First-principles data

IrPt<sub>8</sub> (space group I4/mmm, No. 139) was studied in PBEsol, where its calculated band gap E<sub>g</sub> equals 0.0 eV.
Ti<sub>3</sub>Fe<sub>2</sub>Ag (space group P4/mmm, No. 123) was studied in OFR2, where its volume per atom equals 14 Å3/atom.
Within PBEsol, Zn3N2 (space group I4/mmm) is found to have a density of states within about 0.2 eV of the Fermi energy of 0.101 states/eV per atom.
Co<sub>4</sub>Ga<sub>3</sub>Sn (space group R-3m, No. 166) was studied in PBEsol, where its enthalpy of formation equals -0.2 eV per atom.
Within HSE06, rorisite (CaFCl) (space group P4/nmm, No. 129) (-1.2% equibiaxial strain in (001)) is found to have a volume per atom of 17 Å3/atom. In experiments on unstrained CaFCl (P4/nmm), the volume is 17.23 Å³/atom (diffraction).
Within r2SCAN, magnesium selenide (MgSe) (space group R3m, No. 160) is found to have an average electron effective mass of 0.21 mₑ.
C<sub>10</sub>H<sub>6</sub>As<sub>4</sub>O<sub>4</sub> (space group Fmmm, No. 69) (+1.2% equibiaxial strain in (001)) was studied in r2SCAN+D3(BJ), where its longest H–neighbour distance in the first coordination sphere equals 1.076 Å.
Within HSE06, ordered Sr<sub>0.5</sub>Ca<sub>0.5</sub>O (space group P-3m1, No. 164) (P-3m1 atomic arrangement with 12% mixed pairs) is found to have a calculated band gap E<sub>g</sub> of 4.6 eV.
ordered Ga<sub>0.2</sub>Al<sub>0.8</sub>As (space group I-4m2, No. 119) was studied in HSE06, where its lattice constant a equals 4.016 Å, its lattice constant c equals 28.35 Å, its ρ equals 4.011 g/cm^3 and its nearest-neighbor distance averaged over all atoms equals 2.457 Å.
Ga<sub>4</sub>AlInN<sub>6</sub> (space group Cmmm, No. 65) (under uniaxial strain of +1.6% in the [001] direction) was studied in PET-OMat-S (machine-learned potential), where its volume per atom equals 10 Å3/atom.
Au9CuAg2 (space group Cmmm) (at 4 GPa) was studied in vdW-DF-C09, where its density of states within about 0.4 eV of the Fermi energy equals 0.263 states/eV per atom.
Within HSE06, ZrB<sub>2</sub>C (space group R-3m, No. 166) (in the unit cell of UB<sub>2</sub>C) is found to have a density of states within about 0.4 eV of the Fermi energy of 0.260 states/eV per atom.
Nb<sub>2</sub>Hf<sub>2</sub>C<sub>3</sub> (space group R3m, No. 160) was studied in r2SCAN, where its enthalpy of formation equals -0.8 eV per atom.
Co2Mn (space group I4/mcm) was studied in PBEsol, where its density of states within about 0.2 eV of the Fermi energy equals 1.055 states/eV per atom, its spin polarisation near the Fermi level equals 9.04 % and its largest atomic spin magnetic moment equals 1.218 μB.
Within PET-OMAD-S (machine-learned potential), ordered YSe<sub>0.8</sub>S<sub>0.2</sub> (space group I4/mmm, No. 139) is found to have a Hill shear modulus of 27.93 GPa, a modulus of elasticity (Hill average) of 75.59 GPa, an elastic stiffness c11 of 125.7 GPa, an elastic stiffness c12 of 106.2 GPa, an elastic stiffness c13 of 24.20 GPa and an elastic stiffness c33 of 211.3 GPa.
Within optB88-vdW, SnMnO<sub>4</sub> (space group P2<sub>1</sub>/c, No. 14) is found to have a calculated band gap E<sub>g</sub> of 0.9 eV.